Formula & Symmetry & Method & Volume [Å^3/atom] & experimental value \\
\hline
TiNi3Pt & Cm & DFT-r2SCAN & 12.4 & - \\
TiNbC & #8 & DFT-HSE06 & 13.4 & - \\
AgBi3S6 & #2 & DFT (LDA) & 23.3 & - \\
GaInAsSb & #25 & DFT (LDA) & 28.0 & - \\
InNbO4 & #63 & PET-OMat-S+D3(BJ) (machine-learned potential) & 15.1 & InNbO4 (P2/c): volume = 11.96 Å³/atom (diffraction) \\
W6PbGe2P3 & #35 & PET-OMAD-S (machine-learned potential) & 15.7 & - \\
LaIr2SiAs & #107 & DFT-PBEsol & 17.6 & - \\
BaSrZn & P4/mmm & DFT-PBEsol & 37.8 & - \\
HgCd3ZnTe5 & #160 & DFT-r2SCAN & 33.9 & - \\
Pd3Si & #12 & DFT-HSE06 & 14.4 & - \\
CuAgGaAlO4 & I-4 & PBEsol+U & 12.1 & - \\
HfTi2In3 & #164 & DFT-r2SCAN & 20.1 & - \\